Compound; Symmetry; Case; Theory; Atomic volume [Å³/atom]; expt.
cubic CsPbI3; Pm-3m, cubic; -; GGA-PBEsol; 48.6; CsPbI3 (Pnma): volume 47.46 Å³/atom (295 K, diffraction)
hexagonal AlB2; P6/mmm, hexagonal; +0.75% equibiaxial strain in (10-10); GGA-PBEsol; 8.6; -
SnSi2Ge3; P3m1; +1% uniaxial strain along [0001]; GFN1-xTB (tight binding); 24.7; -
CsBiF6; R-3; -; RPBE; 23.1; volume 18.78 Å³/atom (diffraction)